Formula & Symmetry & Method & Result & experiment \\
\hline
trigonal intermetallic TiAg & P-3m1 & r2SCAN meta-GGA & volume 17.4 Å^3/atom & TiAg (P4/mmm): volume = 17.17 Å³/atom (diffraction) \\
Li2CaNiS3 & R3m & r2SCAN meta-GGA & G 38 GPa; Young's modulus (Y) 95 GPa & - \\
tetragonal intermetallic MgIr2Zn5 & P4/mmm & r2SCAN meta-GGA & calculated bandgap 0.00 eV & - \\
orthorhombic ZnAl2SnO6 (zinc aluminum tin oxide) & Pna21 & r2SCAN+rVV10 & calculated density 5.36 g/cc; formation energy with respect to competing phases 103 meV atom⁻¹; cohesive energy per atom 5.52 eV atom⁻¹ & - \\